Calculated properties

According to r²SCAN, β-tritin tetranitride (remark: doubtful) has a harmonic average of the effective mass of holes over crystal directions of 2.595 m_0. According to GGA-PBEsol, Ba$_2$LaSbO$_6$ (C2/m, #12) has an effective mass of electrons of 0.52 m_0. According to PET-OMAD-S (machine-learned potential), HfZrTi$_2$Si$_8$ (Cm, #8) (remark: without LO-TO splitting) has a maximum zone-center phonon frequency (no LO-TO splitting) of 445 cm⁻¹. According to AM05, SnSiO4 (P21) (+3.6% uniaxial strain along [100]) has an effective mass of electrons of 0.56 m_0. At the Stillinger-Weber (force field) level, a sheet of MoSe$_2$ (molybdenum(IV) selenide) (isotropic in-plane strain of -1%) (remark: without LO-TO splitting) shows a maximum zone-center phonon frequency (no LO-TO splitting) of 403 cm⁻¹. At the GGA-PBE level, a sheet of W$_2$MoS$_6$ (isotropic in-plane strain of +1%) shows a harmonic average of the effective mass of holes over crystal directions of 1.900 m_0, an elastic strain energy of 3.185 meV per atom and a mean normal membrane stress (tension positive) of 1.704 N/m. At the PET-OMAD-S (machine-learned potential) level, NiS (nickel sulphide) (P4$_2$/mmc, #131) shows a cell volume per atom of 15.1 Å³/atom. Measurements on NiS (R3m) find a volume of 13.96 Å³/atom (diffraction). According to GGA-PBEsol, Sr$_2$TiPbO$_6$ (P4/mmm, #123) has a formation energy per atom of -2.46 eV per atom. At the SevenNet-l3i5 (machine-learned potential) level, GeSiN$_2$O (Cc, #9) shows a cell volume per atom of 13.1 Å³/atom. At the rSCAN level, CoP2O6 (P42/mnm) (remark: doubtful: it includes the strain energy of another functional's geometry) shows a formation energy per atom of -1.71 eV per atom. According to PBE+U, CdCoGaO4 (Pnma) has a calculated k-mesh bandgap (can be wider than the actual bandgap, values under 0.1 eV given as 0) of 1.64 eV. At the GGA-PBEsol level, BaTiO$_2$S (Pmm2, #25) (-2.4% (010) biaxial strain) shows a unit-cell edge length a of 3.619 Å, a b of 4.804 Å, a lattice constant c of 4.770 Å, a density of 4.991 g/cm^3, an average nearest-neighbour interatomic distance of 2.149 Å and a smallest first-neighbour distance of barium of 2.949 Å.